Computed values

PBEsol run on tetragonal Au3In (space group I4/mmm), (100) slab, t_film = 8.3 Å finished: theoretical band gap = 0.00 eV
PBEsol run on MoC, (10-10)-oriented slab, ~8 Å thick, outermost C replaced by As finished: DOS near EF (about ±0.2 eV) = 0.727 states/eV per atom
r2SCAN+D3(BJ)-ATM run on t-HfO2 finished: volume = 11.0 Å^3/atom; vs measured: HfO2 (P21/c): volume = 11.53 Å³/atom (diffraction)
LAK run on trigonal ZnAl2 (space group P-3m1), Mg at the Zn position, in-plane biaxial strain of -3%, (0001) orientation (pseudocubic {111}), 1-in-9 substitution (remark: doubtful: it includes the strain energy of another functional's geometry) finished: substitutional energy = -0.02 eV
PBEsol run on tetragonal NiCuAl2 (space group P4/mmm), (110) slab, t_film = 6.1 Å finished: ⟨dNN⟩ = 2.465 Å, distance between the top and bottom atomic planes of the slab = 4.228 Å, minimum distance between any two atoms = 2.383 Å
HSE06 run on monoclinic BiSbSeTe2 (space group C2/m), two-dimensional crystal, 1 monolayer finished: electron affinity (EA) = 4.34 eV
PBEsol run on CsCl-type CoFe, neutral Co vacancy defect, 32 atoms/cell finished: total magnetic moment per cell = 69.14 μ_B, maximum local spin moment = 2.742 μ_B
LDA run on trigonal GeSi2 (space group P3m1), (11-20) slab, 3.9 Å film with H-terminated surfaces finished: ionization potential = 4.92 eV
r2SCAN+D3(BJ) run on Janus SnSSe (space group P3m1), two-dimensional crystal, layer count 5 (remark: doubtful) finished: ionization potential = 6.65 eV
PBE run on hexagonal ZrBeSi (space group P6_3/mmc), (11-20) slab, t_film = 7.4 Å (remark: doubtful: the k-points may have missed a band edge, or a crossing of bands) finished: ionization potential = 4.48 eV
r2SCAN run on CoNi3Si4 (space group R3), Pt substituting for Co, 1 in 4 finished: DOS near EF (about ±0.4 eV) = 0.314 states/eV per atom
PBE run on Sn6As3I2Cl (space group C2/m), neutral I vacancy, 36-atom cell, from the pure elements finished: E_form = 1.66 eV
r2SCAN run on half-Heusler ScPdSb (space group F-43m) finished: Poisson's ratio from the Hill-averaged bulk and shear moduli = 0.298, speed of sound (longitudinal, polycrystalline) = 4.977 km s⁻¹, speed of sound (shear waves, polycrystal) = 2.669 km s⁻¹, Debye temperature from elastic constants = 320.3 K
PBEsol run on Sc2Al5InO12 (space group R3) finished: hole effective mass (harmonic mean over directions) = 2.563 m_e, alloy formation enthalpy from the R3 parent compounds ScIn3O6 and ScAl3O6 = 19.23 meV per atom
HSEsol run on wurtzite CdSe (space group P63mc), (10-10) surface, 11.1 Å film finished: electron affinity (EA) = 4.18 eV; vs measured: CdSe (hexagonal, P63mc): electron affinity = 4.95 eV
rev-vdW-DF2 run on trigonal Mo2SSe2Te (space group P3m1), neutral antisite Mo on the S sublattice, 24-atom supercell, referenced to the pure elements finished: E_form = 5.25 eV